Computed values

Cs4Cu2AuAg (space group Pmm2, orthorhombic)
functional: PBEsol
theoretical band gap: 0.0 eV

ScAlCO (space group R-3m)
functional: r2SCAN
volume: 12 Å³/atom
lab value: volume = 11.55 Å³/atom (293 K, diffraction)

MgLa2YN (space group P4/mmm, tetragonal)
functional: PBEsol
elastic constant C33: 54.05 GPa
elastic constant C44: 39.86 GPa
Poisson's ratio (Hill average): 0.265
longitudinal speed of sound in a polycrystal: 4.081 km/s
transverse speed of sound in a polycrystal: 2.307 km/s
elastic Debye temperature: 264.4 K

RuIr3 (space group Pm-3m, cubic)
functional: r2SCAN
theoretical band gap: 0.0 eV

post-perovskite MgGeO3 (space group Cmcm), -0.5% biaxial strain in the (100) plane
functional: r2SCAN
lowest optical phonon at the zone centre (negative if imaginary): 128.4 cm⁻¹
mean electronic relative permittivity: 3.641
long-wavelength refractive index (mean over directions): 1.908
lab value: unstrained MgGeO3 (phase not stated): refractive index = 1.755 (at 589 nm, middle principal value)

Nb2CSe2 (space group R-3m, rhombohedral)
functional: PBEsol+DMFT
largest lasting moment of a d shell in the paramagnet: 0.000 μB
largest instantaneous moment of a d shell: 1.670 μB
mass enhancement of the quasiparticles: 1.054

MgScPtRh (space group F-43m, cubic)
functional: PBEsol
lowest optical phonon at the zone centre (negative if imaginary): 135.0 cm⁻¹
electron-phonon coupling constant λ: 0.159
electrons' mean free path at 300 K: 20.05 nm

Nb3Pt2 (space group I4/mmm, tetragonal)
functional: HSE06
theoretical band gap: 0.0 eV

SrAl (space group Cmcm)
functional: MACE-MPA-0 (machine-learned potential)
volume: 34 Å³/atom

SrZnSbH (space group P3m1, trigonal)
functional: MACE-MPA-0 (machine-learned potential)
lowest optical phonon at the zone centre (negative if imaginary): 105.6 cm⁻¹

CaIn2PbI5Br (space group P1, triclinic)
functional: PBEsol
static dielectric constant: 14

MgAu2Se4 (space group I41/a, tetragonal)
functional: optPBE-vdW
volume: 23 Å³/atom

AgMg2GaO4 (space group I-42m), +3.38% shear strain between [001] and [100]
functional: PBEsol
remark: without LO-TO splitting
highest zone-center phonon frequency: 630 cm-1

K3GeSe3 (space group C2/m, monoclinic), (010)-plane biaxial strain: -3.6%
functional: r2SCAN0
theoretical smallest direct gap: 3.820 eV

CrRh2 (space group Cmcm, orthorhombic)
functional: r2SCAN
volume: 13 Å³/atom

InCuSb (space group F-43m, cubic)
functional: PBEsol
remark: without LO-TO splitting
highest zone-center phonon frequency: 126 cm-1

In3AlPAs3 (space group Cm, monoclinic)
functional: r2SCAN
lowest optical phonon at the zone centre (negative if imaginary): 50.40 cm⁻¹

Mg3Sc2Os (space group P4/mmm)
functional: r2SCAN
lowest optical phonon at the zone centre (negative if imaginary): 93.13 cm⁻¹

MgHgSe2 (space group P-4m2), +2.4% biaxial strain in the (001) plane
functional: RS-DDH
theoretical smallest direct gap: 1.350 eV

CuNbO3 (space group C2/m, monoclinic), +2% (001) biaxial strain, out-of-plane dimension fixed
functional: PBEsol
energy relative to the unstrained cell: 4.118 meV/atom
mean in-plane stress, positive in tension: 2.493 GPa

K2HgBr3Cl (space group Cm, monoclinic)
functional: PBEsol
volume: 32 Å³/atom

RaS2 (space group C2/c, monoclinic)
functional: HSE06
theoretical smallest direct gap: 2.866 eV

Ir4N (space group Pm-3m, cubic)
functional: vdW-DF-cx
Poisson's ratio (Hill average): 0.392
longitudinal speed of sound in a polycrystal: 4.676 km/s
transverse speed of sound in a polycrystal: 1.974 km/s
elastic Debye temperature: 280.8 K

VTaCSe2 (space group P3m1, trigonal)
functional: OFR2
density of states within about 0.2 eV of the Fermi level: 0.232 states/eV per atom